When MoO3 (orthorhombic alpha-MoO3, Pnma) is measured, the smallest direct gap is 3.2 eV (nanostructure, diffuse reflectance spectroscopy). hybrid DFT (HSE06) gives MoO3-II [P21/m] (+1.5% uniaxial strain along [001], other dimensions held) a computed lowest direct bandgap of 4.258 eV.

DFT-PBEsol gives Mg₂HfPt₃ [P4/mmm] (remark: without LO-TO splitting) a maximum zone-center phonon frequency (no LO-TO splitting) of 364 cm-1.

hybrid DFT (HSE06) gives Ca2Cu4SeS3 [Cm] a volume per atom of 18.1 A^3/atom.

r2SCAN+rVV10 predicts that Pt₃S₄O₂ [R3] has an electron band mass of 0.56 m₀.

hybrid DFT (HSE06) predicts that Ca₃Mg₂Cu₂P₄ [P-3m1] has a bulk modulus B of 68 GPa.

DFT-PBEsol gives HfNiP [P-6m2] a minimum optical phonon frequency ω_min at the Γ point (imaginary modes negative) of 136.4 cm-1.

PET-OMat-S (machine-learned potential) gives GeSi₂N₄ [Fd-3m] (under an applied pressure of 7.5 GPa) a volume per atom of 8.7 A^3/atom.

DFT (LDA) gives CaMgTe₂ [R-3m] an electron band mass of 0.29 m₀.

PBEsol+DMFT gives CuSn₃O₄ [Amm2] a computed band gap E_g of 0.00 eV.

DFT-PBEsol gives Li₃CeBi₂ [P-3m1] (remark: without LO-TO splitting) a maximum zone-center phonon frequency (no LO-TO splitting) of 368 cm-1.

DFT-PBEsol gives layered hexagonal MgMoN₂ a bulk modulus B of 263 GPa.

hybrid DFT (HSE06) gives SnSiO4 [I-4] (+3% biaxial strain in the (001) plane) a computed band gap E_g of 5.23 eV.

DFT (LDA) predicts that CaNiAuSi₂ [I-4m2] has a near-Fermi-level density of states (DOS, window half-width ≈ 0.2 eV) of 0.519 states/eV per atom.

RS-DDH predicts that BaSr2NiO4 [C2/c] has a highest spin moment of any atom of 1.465 μB.

hybrid DFT (HSE06) predicts that ordered VCoSi₀.₂₅Ge₀.₇₅ [P-43m] has a minimum optical phonon frequency ω_min at the Γ point (imaginary modes negative) of 151.2 cm-1.

r2SCAN+D3(BJ) predicts that BiSb3SeTe5 [Pm] (on the lattice of InSb3SeTe5) (remark: without LO-TO splitting) has a maximum zone-center phonon frequency (no LO-TO splitting) of 176 cm-1.

AM05 gives Ge₃C [R-3m] a computed band gap E_g of 0.00 eV.

hybrid DFT (HSE06) gives HfTi₂Pt₄P₄ [I-42m] a computed lowest direct bandgap of 1.693 eV.

DFT-PBEsol gives TiNbMoAl [P4mm] a Θ_D (elastic) of 438.6 K.

HSE06+D3 predicts that beryllium monosulfide (BeS) [P-3m1] (-1% (0001) biaxial strain) has a minimum optical phonon frequency ω_min at the Γ point (imaginary modes negative) of 172.9 cm-1.

optPBE-vdW gives CaInAlCl4F2 [C2] (remark: doubtful) a harmonic mean of the directional hole effective masses of 1.953 m₀.

In experiments on unstrained ScSbNi2O6 (R3), the ordered moment is 1.72 μB (for Ni, 4 K, neutron powder diffraction). DFT-PBEsol predicts that ScSbNi₂O₆ [R3] (-1.5% (11-20) biaxial strain, out-of-plane dimension fixed) (remark: not the ground state) has a highest spin moment of any atom of 1.562 μB, a ΔE vs. the undeformed cell of 6.540 meV per atom and a direction-averaged in-plane stress σ_ip (positive for tension) of -6.732 GPa.

hybrid DFT (HSE06) predicts that Zr₂CO [P4mm] (lattice fixed to that of Zr₂CN) has a near-Fermi-level density of states (DOS, window half-width ≈ 0.4 eV) of 0.262 states/eV per atom.

DFT-PBEsol gives Cs2TiBr5I [I4mm] (+1% biaxial strain in the (110) plane) a computed band gap E_g of 1.07 eV.

DFT (LDA) predicts that Fe₂PtPd [P4/mmm] (+2.4% (001) biaxial strain, out-of-plane dimension fixed) has a near-Fermi-level density of states (DOS, window half-width ≈ 0.2 eV) of 0.735 states/eV per atom, an average Fermi velocity of 4.094 10⁵ m/s, a spin polarisation in the vicinity of the Fermi level of -41.65 %, a highest spin moment of any atom of 2.788 μB, a ΔE vs. the undeformed cell of 22.00 meV per atom and a direction-averaged in-plane stress σ_ip (positive for tension) of 10.86 GPa.

EAM (force field) predicts that Ti2MoPt [Fm-3m] has a volume per atom of 16.6 A^3/atom.

vdW-DF3-opt2 predicts that Ba2CaH6 [Fm-3m] has a bulk modulus B of 27 GPa.

optB88-vdW gives WAlS₄ [C2/m] a volume per atom of 18.7 A^3/atom.

hybrid DFT (HSE06) gives Fe2Pd3Au [P4/mmm] (remark: without LO-TO splitting) a maximum zone-center phonon frequency (no LO-TO splitting) of 239 cm-1.

DFT-PBEsol predicts that Zn₃Ga [P-1] has a computed band gap E_g of 0.00 eV.

AM05 predicts that KIn₂ [Imma] has a near-Fermi-level density of states (DOS, window half-width ≈ 0.2 eV) of 0.609 states/eV per atom.

DFT-PBEsol gives pyrite-type SiN₂ (under uniaxial strain of +1% in the [111] direction) a ΔE vs. the undeformed cell of 1.868 meV per atom and a tension-positive uniaxial stress of 8.164 GPa.